LAK gives TiSiC2 (space group P6_3mc) (uniaxial strain ∥ [0001]: -1.5%) a computed minimum vertical band gap of 1.678 eV. DFT (r2SCAN) gives cubic double perovskite barium yttrium niobate (+1.5% (001) biaxial strain) (remark: doubtful) an effective mass of electrons of 0.74 mₑ. DFT (PBEsol) predicts that Mn2TiMoO7 (space group Cm) (on the lattice of Mn2GeMoO7) has a magnetic moment per atom of 0.91 μ_B/atom. MACE-MPA-0 (machine-learned potential) predicts that Nb6CoCu (space group Pm-3) has a longitudinal acoustic velocity (polycrystalline average) of 5.580 km s⁻¹, a polycrystalline shear wave velocity of 2.818 km s⁻¹ and a ΘD (elastic) of 369.3 K. DFT (PBE) gives BaSrFeBiO6 (space group F-43m) (at 8 GPa) (remark: not the ground state; doubtful) an average DOS within approximately ±0.2 eV of the Fermi level of 0.163 states/eV per atom and a spin polarization near the Fermi level of -80.88 %. DFT (PBE) predicts that ordered Hf0.25Zr0.75O2 (space group P-4m2) has a formation enthalpy of -3.48 eV per atom. In experiments on unstrained ZrOS (cubic, P213), the density is 4.87 g/cm³. DFT (PBE) gives tetragonal zirconium oxide sulfide (+1.5% (001) biaxial strain) a lattice constant a of 3.666 Å, a unit cell dimension c of 6.319 Å, a mass per unit volume of 5.447 g cm⁻³, an average nearest-neighbor distance ⟨dNN⟩ of 2.382 Å, a shortest Zr–X distance (X in the first shell) of 2.212 Å and a d_max from Zr to its first coordination shell of 2.212 Å. PET-OMat-S (machine-learned potential) gives ordered NaSbTe0.5Se1.5 (space group Pm) (-1% (001) biaxial strain) an elastic strain energy of 1.280 meV per atom and a mean in-plane normal stress in the tension-positive convention of -0.724 GPa. DFT (PBE) gives InAlO3 (space group R3) (remark: doubtful: it includes the strain energy of another functional's geometry) a formation enthalpy of -2.14 eV per atom. PW91 gives Ag2Mg2CO (space group R3m) an average DOS within approximately ±0.2 eV of the Fermi level of 0.231 states/eV per atom. PET-OMat-S (machine-learned potential) predicts that AuCo4In3 (space group P-6m2) (remark: without LO-TO splitting) has a highest-frequency Γ mode without LO–TO splitting of 232 cm-1. DFT (PBEsol) gives SrCaO2 (space group Pnma) a mass per unit volume of 4.260 g cm⁻³, an average nearest-neighbor distance ⟨dNN⟩ of 2.338 Å, a lattice constant a of 6.045 Å, a lattice constant b of 3.491 Å, a unit cell dimension c of 11.80 Å and a mean distance between the calcium site and the 4 closest atoms of 2.269 Å. DFT (PBEsol) gives FeCo3 (space group Pm-3m) a computed bandgap energy of 0.00 eV. MACE-MPA-0 (machine-learned potential) predicts that L10 AuAg (space group P4/mmm) (uniaxial strain ∥ [100]: +1.5%) (remark: without LO-TO splitting) has a highest-frequency Γ mode without LO–TO splitting of 138 cm-1. DFT (PBE) gives BaCaFeNbO6 (space group F-43m) an atomic volume of 13.0 Å^3/atom. MACE-MPA-0+D3(BJ) (machine-learned potential) predicts that O3-lithium cobalt dioxide has an elastic stiffness c44 of 44.54 GPa. LAK gives Ti2GeO6 (space group C222) (remark: doubtful) an effective mass of electrons of 1.44 mₑ. In experiments on unstrained W0.5Mo0.5Se2 (alloy, P63/mmc), the smallest direct gap is 1.6 eV (80 K, reflectance). rev-vdW-DF2 gives ordered W0.5Mo0.5Se2 (space group P-6m2) (in the WMoS4 lattice) a computed minimum vertical band gap of 1.303 eV. DFT (PBEsol) predicts that ordered Sn0.5Si0.25Ge0.25S2 (space group Pmmm) has an average DOS within approximately ±0.4 eV of the Fermi level of 0.197 states/eV per atom. Experimentally, Ga0.75Al0.25As (alloy, F-43m) has a band gap of 1.81 eV (film, 300 K, direct, reflectivity). HSE06+D3(BJ)-ATM predicts that luzonite-type Ga0.75Al0.25As has a computed minimum vertical band gap of 1.640 eV. MACE-MPA-0 (machine-learned potential) predicts that B1 chromium(III) nitride (remark: not the ground state) has a longitudinal acoustic velocity (polycrystalline average) of 5.553 km s⁻¹, a polycrystalline shear wave velocity of 2.433 km s⁻¹ and a ΘD (elastic) of 398.4 K. revPBE predicts that ordered Hf0.5Zr0.5MoN2 (space group Pmm2) (Pmm2 ordering, 62% unlike pairs) (remark: doubtful: it includes the strain energy of another functional's geometry) has a configurational energy relative to the ordered Pmm2 structure containing 46% unlike pairs of -142.9 meV per atom. rVV10 gives ordered Sn0.5Ge0.5O (space group P4/nmm) an elastic stiffness c33 of 38.71 GPa, an elastic stiffness c44 of 21.88 GPa and a Hill-averaged Poisson ratio of 0.298. DFT (PBEsol) gives strontium titanium trioxide (space group Amm2) an energy relative to the P4mm phase of -0.04 meV per atom.